marcasite-type RuAs2 [Pnnm]; r2SCANh; ΔHf -0.5 eV/atom
LuCo3B2 [#191]; DFT-PBEsol; lattice constant a 4.890 angstrom; lattice parameter c 2.978 angstrom [experiment: a = 4.959, c = 3.035 Å (diffraction)]
YFe3 [#166]; HSE06+D3; spin magnetic moment μS on the yttrium atom 0.62 μ_B; spin magnetic moment μS on the iron atom 3.11 μ_B [experiment: ordered moment = 1.77 μB (polycrystal, for Fe, 2 K, mean over Fe sites)]
monoclinic sodium nickel oxide; r2SCAN+D3; ΔHf -1.4 eV/atom